{"compound": "Ba3Sr5MnTi7O24", "space_group": "Cm", "method": "r2SCAN+U", "cell volume per atom [Å³/atom]": 12}
{"compound": "Ba2MgTeO6", "space_group": "Fm-3m", "method": "HSE06", "cell volume per atom [Å³/atom]": 13}
{"compound": "antifluorite Ag2Te", "space_group": "Fm-3m", "measured": "Ag2Te (P21/c): volume 22.61 Å³/atom (diffraction)", "method": "r2SCAN+rVV10", "cell volume per atom [Å³/atom]": 24}
{"compound": "Y2CSe", "space_group": "R-3m", "method": "r2SCAN", "cell volume per atom [Å³/atom]": 20}